{"formula": "La2Mg16Ru", "sg": "R3m", "xc": "DFT (r2SCAN)", "calculated VBM–CBM gap [eV]": 0.00}
{"formula": "CoBiO3", "sg": "Pnma, no. 62", "xc": "hybrid DFT (HSE06)", "calculated VBM–CBM gap [eV]": 2.02, "experimental value": "CoBiO3 (tetragonal perovskite, P4mm): band gap = 1.7 eV (powder, soft X-ray emission and absorption)"}
{"formula": "C5H7CdCl2NO2", "sg": "P212121, no. 19", "xc": "hybrid DFT (HSE06)", "calculated VBM–CBM gap [eV]": 4.59}
{"formula": "ZrNaCsS3", "sg": "Cmcm, no. 63", "xc": "hybrid DFT (HSE06)", "calculated VBM–CBM gap [eV]": 2.72}